Cs3LiPb4 (Pmmn) was studied in HSE06 hybrid DFT, where its calculated least direct gap equals 1.18 eV.
RbLuF4 (Cmcm) was studied in HSE06 hybrid DFT, where its calculated least direct gap equals 8.08 eV and its density equals 4.60 g/cm³.
Li2CuCl4 (C2/m) was studied in HSE06 hybrid DFT, where its calculated least direct gap equals 3.07 eV.
Sr2CuF6 (Cmce) was studied in HSE06 hybrid DFT, where its calculated least direct gap equals 5.95 eV.
AlSbTe (Cc) was studied in r²SCANh, where its calculated least direct gap equals 2.17 eV and its density equals 4.35 g/cm³.
Within HSE06 hybrid DFT, Cu2ZnGa2S5 (C222) is found to have a calculated least direct gap of 1.97 eV.
Within r2SCAN meta-GGA, NaOsO3 (Fd-3m) is found to have a calculated least direct gap of 0.60 eV. As measured, NaOsO3 (Pnma) has a band gap of 0.1 eV (extrapolated to 0 K, by optical conductivity).
Within HSE06 hybrid DFT, α-CsSb is found to have a calculated least direct gap of 1.09 eV. In experiments on it, the band gap is 0.8 eV.